Simulation summary

C15 Fe2Lu
functional: r2SCAN+D4
unit-cell edge length a: 7.193 Å
measured: a = 7.222 Å (C15 Cu2Mg type)

rhombohedral CrBr3
functional: r²SCAN
energy required to separate the solid into free neutral atoms: 2.96 eV atom⁻¹
measured: cohesive energy = 2.94 eV per atom (heats of formation)

AlB2-type LuB2
functional: B3LYP
enthalpy of formation: -0.65 eV atom⁻¹

garnet-type Al2Co3Si3O12
functional: rVV10
spin moment of cobalt: 2.55 Bohr magnetons

orthorhombic ScGdS3 in Pnma
functional: vdW-DF3-opt2
enthalpy of formation: -2.15 eV atom⁻¹

anglesite (PbSO4) in Pnma
functional: optB86b-vdW
calculated smallest direct gap: 4.37 eV

delta-PbCsI3 in Pnma
functional: HSEsol
unit-cell edge length a: 10.459 Å
b lattice parameter: 4.757 Å
c: 17.709 Å
measured: a = 8.864, b = 12.484, c = 8.578 Å (295 K, diffraction, on the paper's own axes)

α-Co2SiO4
functional: LAK
remark: in its own antiferromagnetic order
magnetic moment: 0.00 Bohr magnetons per atom